At the PET-MAD-S 1.6+D3(BJ) (machine-learned potential) level, a two-dimensional (2D) nanosheet of monoclinic SnSSe (P2$_1$/m) (thickness of 2 layers) shows a cleaving energy of 0.31 J/m^2.
At the GGA-PBE level, orthorhombic indium vanadate shows a mean atomic volume of 14.2 A^3/atom. In the lab, it shows a volume of 13.53 Å³/atom (diffraction).
According to GGA-PBE, a (111)-oriented surface of damiaoite (PtIn$_2$) (slab thickness = 7.5 Å) has an avg. NN distance r$_{NN}$ of 2.793 angstrom, a distance between the top and bottom atomic planes of the slab of 5.543 angstrom and a minimum nearest-neighbour distance of 2.791 angstrom.
According to GGA-PBE, orthorhombic HfZr$_3$C$_3$N (Amm2) has a density of states within about 0.4 eV of the Fermi energy of 0.196 states/eV per atom and an energy relative to the composition-weighted average of HfZr$_3$N$_4$ and HfZr$_3$C$_4$ in their Cmmm forms of -41.45 meV per atom.
At the GGA-PBE level, Ga incorporated on the Ca sublattice (GaCa) in tetragonal Ca$_4$ZnO$_5$ (I4/m) (8.33% Ga doping) shows a calculated maximum gap around the Fermi energy of 1.639 eV and a calculated occupied-unoccupied gap of 0.000 eV.
At the r²SCAN+D3(BJ) level, a two-dimensional (2D) nanosheet of tetragonal tin monoxide (thickness of 3 layers) shows an IP of 4.43 eV. In the lab, SnO (P4/nmm) shows an ionisation energy of 4.65 eV (film, p-type, measured in air, photoelectron spectroscopy in air).
At the r²SCAN level, a (001) film of TiAu2 (about 13 Å thick) shows a density of states within about 0.2 eV of the Fermi energy of 0.767 states/eV per atom and a largest local spin magnetic moment μ$_{spin}$ of 0.713 Bohr magnetons.
According to GGA-PBEsol, a neutral Cs interstitial (Cs$_{i}$) in cubic CsRb$_3$H$_4$ (Pm-3m) (32 atoms per supercell) has a greatest distance moved by any host atom of 2.601 angstrom.
According to GGA-PBE, tetragonal Li$_2$Zn$_2$AsP (P-4m2) has a mean atomic volume of 16.8 A^3/atom.
At the RPBE level, orthorhombic WSnO$_4$(100) (Cmmm) (slab thickness = 10.2 Å) shows an E$_{vac}$ − E$_F$ of 4.86 eV.
According to GGA-PBE, monoclinic TiSi$_2$O$_6$(001) (C2/c) (slab thickness = 10.1 Å) has an E$_{vac}$ − E$_F$ of 6.93 eV.
According to r²SCAN, orthorhombic TiVO$_4$ (Cmcm) (remark: doubtful: it includes the strain energy of another functional's geometry) has a formation enthalpy of -2.87 eV/atom.
At the r²SCAN+rVV10 level, Hf2Sn2S3Se5 (Cm) (remark: doubtful) shows a hole conductivity effective mass (directional harmonic mean) of 0.628 m_e.
At the GGA-PBEsol level, cristobalite-type germanium dioxide(001) (P4$_1$2$_1$2) (slab thickness = 9.0 Å) shows a specific surface energy of 1.54 J/m^2.
According to PET-OMat-S (machine-learned potential), tetragonal YScInN$_3$(110) (I4mm) (slab thickness = 7.0 Å) has a specific surface energy of 0.82 J/m^2.
According to GGA-PBE, the (110) surface of RuPt4 (I4/mmm) (7.8 Å film) has a density of states within about 0.2 eV of the Fermi energy of 1.411 states/eV per atom.
At the MACE-MPA-0+D3(BJ) (machine-learned potential) level, Zn4Sn2SiGeO12 (R3) shows a compression modulus of 202 GPa.
At the r²SCAN level, neutral antisite Ge on the C sublattice (GeC) (site 1 of 3) in orthorhombic Si$_6$C$_5$Ge (Pmm2) (vs. pure elements, 48 atoms/cell) shows an E$_f$ of 3.88 eV.
At the SevenNet-l3i5 (machine-learned potential) level, trigonal RuCo$_2$(0001) (P-3m1) (slab thickness = 12.2 Å) (remark: not the ground state) shows a specific surface energy of 3.72 J/m^2.
At the GGA-PBE level, In5P2As2Sb (I-4m2) shows a calculated VBM–CBM gap of 0.00 eV.
At the HSE level, cubic Ni$_4$TiGeO$_8$ (F-43m) (remark: not the ground state) shows a calculated maximum gap around the Fermi energy of 3.680 eV, a calculated occupied-unoccupied gap of 3.680 eV and a largest local spin magnetic moment μ$_{spin}$ of 1.694 Bohr magnetons.
At the r²SCAN level, InGa3SbP3 (R3m) shows a compression modulus of 71 GPa.
At the GGA-PBE level, neutral antisite Mo on the Nb sublattice (MoNb) (site 2 of 2) in trigonal NbMoN$_2$ (P3m1) (32 atoms per supercell) shows a density of states within about 0.4 eV of the Fermi energy of 0.335 states/eV per atom.
According to vdW-DF, a sheet of 2H-VS2 (P63/mmc) (1 layer) has an IP of 5.94 eV.